Simulation summary

Calculations on NiV<sub>5</sub> (P6<sub>3</sub>/mmc) with MACE-MPA-0 (machine-learned potential) yield a ΔE<sub>f</sub> of 0.06 eV per atom. With GGA-PBEsol, we obtain for AgInSe2 (Imma) a ΔE<sub>f</sub> of -0.32 eV per atom. As measured, AgInSe2 (I-42d) has a formation enthalpy of -241.8 kJ/mol. With HSE06+D3(BJ), we obtain for C<sub>18</sub>H<sub>10</sub>Te<sub>2</sub> (P2<sub>1</sub>/c) a ΔE<sub>f</sub> of 0.11 eV per atom. With r²SCAN, we obtain for Mn2Ni2PdCu (I4/mmm) (I4/mmm order with 67% unlike pairs) a ΔE<sub>f</sub> of -0.23 eV per atom. Calculations on AlB<sub>2</sub>P<sub>2</sub>Sb (P3m1) with HSE06 (remark: doubtful: it includes the strain energy of another functional's geometry) yield a ΔE<sub>f</sub> of -0.06 eV per atom. With r²SCAN, we obtain for Co<sub>4</sub>HfSc<sub>3</sub> (Pmmm) (remark: doubtful: it includes the strain energy of another functional's geometry) a ΔE<sub>f</sub> of -0.37 eV per atom. Calculations on Ni6InSb (P4/mmm) with HSE06 (remark: doubtful: it includes the strain energy of another functional's geometry) yield a ΔE<sub>f</sub> of -0.11 eV per atom. With optB88-vdW, we obtain for Cu<sub>2</sub>ZnGeSe<sub>4</sub> (I-4) (remark: doubtful: it includes the strain energy of another functional's geometry) a ΔE<sub>f</sub> of -0.28 eV per atom. With r²SCAN, we obtain for Mg3FeO4 (Cmmm) (remark: not the ground state) a ΔE<sub>f</sub> of -2.51 eV per atom. With MACE-MPA-0 (machine-learned potential), we obtain for Li2BaGeO4 (I-42m) a ΔE<sub>f</sub> of -2.31 eV per atom. With GGA-PBEsol, we obtain for HgScMg<sub>2</sub> (I4/mmm) a ΔE<sub>f</sub> of -0.28 eV per atom. With optB86b-vdW, we obtain for InAg<sub>2</sub>Au<sub>2</sub> (C2/c) (remark: doubtful: it includes the strain energy of another functional's geometry) a ΔE<sub>f</sub> of -0.11 eV per atom. With r²SCAN, we obtain for CuRuTi<sub>6</sub> (I4/mmm) a ΔE<sub>f</sub> of -0.22 eV per atom. Calculations on Ga<sub>2</sub>Sc<sub>3</sub>Lu<sub>2</sub>N<sub>7</sub> (I4mm) with GGA-PBEsol yield a ΔE<sub>f</sub> of -1.42 eV per atom. Calculations on Ta<sub>3</sub>Sr<sub>2</sub>O<sub>8</sub> (C2/m) with r²SCAN yield a ΔE<sub>f</sub> of -2.96 eV per atom. With r²SCAN, we obtain for ordered Cd<sub>0.25</sub>Mg<sub>0.5</sub>Zn<sub>0.25</sub>Te (Pmm2) a ΔE<sub>f</sub> of -0.80 eV per atom. Calculations on ScGe3 (P63/mmc) with GGA-PBEsol yield a ΔE<sub>f</sub> of -0.34 eV per atom. With r²SCAN, we obtain for LiRh<sub>7</sub> (Fm-3m) a ΔE<sub>f</sub> of -0.06 eV per atom. Calculations on Zr2Se3Te (P-6m2) with rev-vdW-DF2 yield a ΔE<sub>f</sub> of -1.10 eV per atom. With r²SCAN, we obtain for Co3Pt (I4/mmm) (remark: doubtful: it includes the strain energy of another functional's geometry) a ΔE<sub>f</sub> of -0.08 eV per atom. Calculations on C4H8N3O4P (P1) with LDA (remark: doubtful: it includes the strain energy of another functional's geometry) yield a ΔE<sub>f</sub> of -0.87 eV per atom. Calculations on C<sub>14</sub>H<sub>14</sub>Cl<sub>2</sub>N<sub>2</sub>OHg (P-1) with optB88-vdW (remark: doubtful: it includes the strain energy of another functional's geometry) yield a ΔE<sub>f</sub> of -0.17 eV per atom. Calculations on Ge<sub>6</sub>H<sub>16</sub>O<sub>4</sub>P<sub>2</sub> (P-1) with vdW-DF-cx (remark: doubtful: it includes the strain energy of another functional's geometry) yield a ΔE<sub>f</sub> of -0.33 eV per atom. With GGA-PBEsol, we obtain for cubic perovskite NiTlF<sub>3</sub> (Pm-3m) a ΔE<sub>f</sub> of -1.70 eV per atom. Calculations on ScYCs<sub>2</sub>Se<sub>4</sub> (P-3m1) with r²SCAN yield a ΔE<sub>f</sub> of -1.93 eV per atom. Calculations on Fe<sub>3</sub>Al (triiron aluminide) (Fm-3m) with RPA@PBEsol (remark: doubtful: it includes the strain energy of another functional's geometry) yield a ΔE<sub>f</sub> of -0.15 eV per atom. In the lab, Fe3Al (Fm-3m) shows a formation enthalpy of -78 kJ/mol (assessed experimental data). Calculations on Al<sub>2</sub>Fe<sub>3</sub>Mn (P-3m1) with SevenNet-l3i5 (machine-learned potential) yield a ΔE<sub>f</sub> of -0.28 eV per atom. With r²SCAN, we obtain for Ti<sub>2</sub>Sr<sub>2</sub>As<sub>2</sub>OF<sub>2</sub> (I4/mmm) a ΔE<sub>f</sub> of -2.65 eV per atom. Calculations on SnPdCaGe (R3m) with GGA-PBEsol yield a ΔE<sub>f</sub> of -0.55 eV per atom. With GGA-PBEsol, we obtain for Ir3NiCu2 (P4mm) a ΔE<sub>f</sub> of 0.08 eV per atom. With MS0, we obtain for PbLaFeSnO6 (Pc) (remark: not the ground state; doubtful: it includes the strain energy of another functional's geometry) a ΔE<sub>f</sub> of -2.06 eV per atom. With PET-OMAD-S (machine-learned potential), we obtain for ZrRhAl (P-62m) a ΔE<sub>f</sub> of -0.87 eV per atom.